DFT results

Within SevenNet-0 (machine-learned potential), Li2NbBiO6 (R-3) is found to have a formation energy of -1.83 eV/atom.
cubic NaTaO3 (Pm-3m) was studied in PBEsol, where its atomic volume equals 12.3 Å³/atom. When it is measured, the volume is 12.15 Å³/atom (diffraction).
Within PBE, Ti4MoC5 (R-3m, rhombohedral) (+0.5% uniaxial strain parallel to [0001]) is found to have a ⟨ε_⊥⟩ of -0.111 %.
cubic Hf3N4 (I-43d, cubic) was studied in GLLB-SC, where its electron band mass equals 0.41 m0.
GaAl2P2As (P3m1) was studied in PET-OMAD-S (machine-learned potential), where its atomic volume equals 21.1 Å³/atom.
Within TASK, AlGa2N3 (Cc, monoclinic) (-1% uniaxial strain parallel to [100]) is found to have an electron band mass of 0.25 m0.
Within SevenNet-l3i5 (machine-learned potential), Ru2Si (Pnma, orthorhombic) is found to have an atomic volume of 13.3 Å³/atom.
Within PET-OMat-S (machine-learned potential), HfTi3N4 (C2/m) (+3% biaxial strain in the (001) plane) is found to have an atomic volume of 10.6 Å³/atom.